Computed values

rev-vdW-DF2 predicts that Ga2Ge2Te5 (P-3m1) (+3% biaxial strain in the (0001) plane) has a computed electronic band gap of 0.00 eV.
DFT-r2SCAN predicts that a sheet of BiSbSe3 (remark: doubtful) has a hole effective mass mh* harmonically averaged over directions of 1.067 m0.
DFT-PBE predicts that wurtzite MgS (P63mc) (-0.8% biaxial strain in the (0001) plane) has a strain energy of 0.978 meV per atom and a ⟨σ∥⟩ (tension positive) of -0.740 GPa.
DFT (LDA) gives MoSeTe (P-6m2) (+2.4% biaxial strain in the (0001) plane) a computed electronic band gap of 0.26 eV.
DFT-PBE gives MgO3Zn2 (Cmc21) an average volume per atom of 12.3 Å³/atom.
optB88-vdW gives HfS2SnTe2 (P3m1) (remark: doubtful: it includes the strain energy of another functional's geometry) a formation energy from the elements of -0.79 eV atom⁻¹.
LAK gives elemental selenium (Pbam) (remark: doubtful) a mean Fermi speed of 11.58 10⁵ m/s.
DFT-PBE gives In4Al4P4Sb3As (R3m) (+1% biaxial strain in the (0001) plane) a computed min. direct gap of 0.170 eV.
DFT-PBE predicts that a sheet of NbSe4W (+0.5% biaxial strain in its plane) has a mean NN distance of 2.565 angstrom, a thickness d from the bottommost to the topmost atom of 3.399 angstrom, a shortest W–neighbor distance in the first coordination shell of 2.550 angstrom and a first-shell W bond distance (max.) of 2.575 angstrom.
MACE-MPA-0 (machine-learned potential) predicts that ordered Mg0.5Zn0.5O (P3m1) has a Hill shear modulus of 43.37 GPa, a VRH-averaged elastic modulus E of 116.7 GPa, a C11 of 194.4 GPa, a C12 of 106.6 GPa, a C13 of 90.53 GPa and a C33 of 174.0 GPa.
TPSS predicts that Al2Ru (I4/mmm) (at 10 GPa) (remark: without LO-TO splitting) has a highest optical phonon frequency at Γ of 476 1/cm.
vdW-DF-C09 predicts that L12 TaIr3 (Pm-3m) (+1.5% biaxial strain in the (001) plane) has a density of electronic states g(E) within roughly 0.2 eV on either side of the Fermi level of 0.383 states/eV per atom, a mean Fermi speed of 6.006 10⁵ m/s, a strain energy of 11.85 meV per atom and a ⟨σ∥⟩ (tension positive) of 8.364 GPa.
PBE+D3(BJ) predicts that InS2Se2V (P-6m2) has an a of 3.359 angstrom, a cell parameter along the c axis of 12.31 angstrom, a D_calc of 5.356 g/cm³ and a mean NN distance of 2.563 angstrom.
DFT (LDA) gives Ag2CoCu (R3m) (-3% uniaxial strain along [0001]) a magnetic moment of 0.37 Bohr magnetons per atom.
RPBE gives C2HfNb (Fmmm) (remark: doubtful: it includes the strain energy of another functional's geometry) a formation energy from the elements of -0.80 eV atom⁻¹.
TPSS predicts that Ga3O6Sc (Cm) has an average volume per atom of 11.4 Å³/atom.
Measurements on unstrained CuBr (F-43m) find a highest zone-centre phonon of 135 cm⁻¹ (77 K, inelastic neutron scattering). PET-OMAD-S (machine-learned potential) predicts that zinc-blende cuprous bromide (+3% biaxial strain in the (001) plane) (remark: without LO-TO splitting) has a highest optical phonon frequency at Γ of 143 1/cm.
As measured, Al2O3 (corundum, R-3c) has a highest zone-centre phonon of 751 cm⁻¹ (ceramic, Raman backscattering). DFT-PBEsol gives aluminium oxide (P-4m2) (remark: without LO-TO splitting) a highest optical phonon frequency at Γ of 789 1/cm.
DFT-PBEsol gives In2P3Tl (P3m1) (+4.5% uniaxial strain along [1-100]) (remark: without LO-TO splitting) a highest optical phonon frequency at Γ of 317 1/cm.
DFT-r2SCAN gives Zr3TiN4 (P4/mmm) an average volume per atom of 11.5 Å³/atom.
Experimentally, CaF2 (Fm-3m) has an electronic permittivity of 2.05 and a refractive index of 1.431 (at 800 nm). Experimentally, CaF2 (Fm-3m) has a size of the birefringence of 0.0025 (evaporated film, from columnar microstructure, optic axis normal to film). DFT-PBE gives CaF2 (Fm-3m) a lowest ω_opt(Γ) (< 0 if imaginary) of 228.3 1/cm, an average ε∞ of 2.264, a mean long-wavelength refractive index of 1.505 and an optical anisotropy Δn (ne − no) of 0.000.
PET-OMAD-S (machine-learned potential) gives Pb3PSb (Pmm2) a lowest ω_opt(Γ) (< 0 if imaginary) of 30.10 1/cm.
DFT-r2SCAN predicts that Al5Ni (C2/m) (+4.5% biaxial strain in the (001) plane) (remark: doubtful) has a strain energy of 29.61 meV per atom.
DFT-PBEsol gives ordered MgS0.5Se0.5 (P-4m2) (+1% biaxial strain in the (001) plane) an a of 4.140 angstrom, a cell parameter along the c axis of 5.697 angstrom, a D_calc of 2.714 g/cm³, a mean NN distance of 2.492 angstrom, a shortest Se–neighbor distance in the first coordination shell of 2.557 angstrom and a first-shell Se bond distance (max.) of 2.557 angstrom.
DFT-PBE predicts that AlLa2O6Y (P4/mmm) (remark: doubtful) has a hole effective mass mh* harmonically averaged over directions of 0.689 m0.
GFN1-xTB (tight binding) predicts that ordered In0.5Ga0.5N (P3m1) (-1.2% biaxial strain in the (0001) plane) has a strain energy of 2.135 meV per atom and a ⟨σ∥⟩ (tension positive) of -1.968 GPa.
DFT-PBE predicts that C2PbSi (R3m) (-3% biaxial strain in the (0001) plane, other dimensions held) has a computed min. direct gap of 0.595 eV.
DFT-PBEsol predicts that lanthanum oxide iodide (P4/nmm) (remark: doubtful) has a static dielectric constant ε0 of 11.1.
PET-OMAD-S (machine-learned potential) predicts that ordered Sn0.125Ge0.75Si0.125 (R3m) (+1% biaxial strain in the (11-20) plane) has a strain energy of 1.888 meV per atom and a ⟨σ∥⟩ (tension positive) of 1.260 GPa.
DFT-PBEsol gives AsAuCa2 (Fm-3m) an average volume per atom of 22.8 Å³/atom.
SevenNet-l3i5 (machine-learned potential) gives GaAlNP (P3m1) (+1.6% biaxial strain in the (0001) plane, other dimensions held) a strain energy of 4.584 meV per atom and a ⟨σ∥⟩ (tension positive) of 2.920 GPa.
AM05 predicts that C4PbSi3 (P3m1) has an average volume per atom of 12.2 Å³/atom.